DFT results

| formula | symmetry | system | theory | remark | result | measured |
|---|---|---|---|---|---|---|
| orthorhombic Y₃CuAg₂Mg₃ | Amm2, no. 38 | - | PET-OMAD-S (machine-learned potential) | without LO-TO splitting | highest zone-center phonon 283 cm-1 | - |
| t-Te | - | +3% uniaxial strain along [1-100], other dimensions held | LDA (VWN) | doubtful: the gap is so narrow that the bands may be crossed or inverted | calculated smallest direct gap 0.030 eV | unstrained Te (P3121): band gap 0.34 eV (direct) |
| cubic KNbO₃ | - | +3% biaxial strain in the (001) plane | PET-MAD-S 1.6+D3(BJ) (machine-learned potential) | - | energy relative to the unstrained cell 25.82 meV/atom; mean in-plane stress, positive in tension 10.33 GPa | - |
| rutile MnF₂ | P4₂/mnm, no. 136 | - | DFT (PBE) | - | transverse speed of sound in a polycrystal 2.666 km/s; elastic Debye temperature 375.4 K | transverse speed of sound 2.76 km/s (rutile, polycrystal), Debye temperature 397.6 K (rutile, 298 K, from elastic constants, from Hill average sound velocities at room temperature, resonance) |
| rhombohedral CsTe₂O₆ | R3̄m, no. 166 | -1% biaxial strain in the (11-20) plane | DFT (PBEsol) | doubtful: the cells may differ in a second way, such as a distortion that only some of them made, so their differences needn't come from the stated change | calculated band gap 0.00 eV | unstrained CsTe2O6 (R-3m): band gap 1.36 eV (powder, diffuse reflectance) |
| rhombohedral PbSb₂O₆ | R3, no. 146 | - | DFT (PBE) | - | bulk modulus 43 GPa | - |
| monoclinic SnSiO₄ | P2₁/c, no. 14 | +2.4% biaxial strain in the (001) plane, other dimensions held | HSE06@PBE | - | calculated band gap 3.56 eV | - |
| cubic TiO₂ | Fd3̄m, no. 227 | +1.5% biaxial strain in the (001) plane | Buckingham (force field) | - | energy relative to the unstrained cell 1.000 meV/atom; mean in-plane stress, positive in tension 0.423 GPa | - |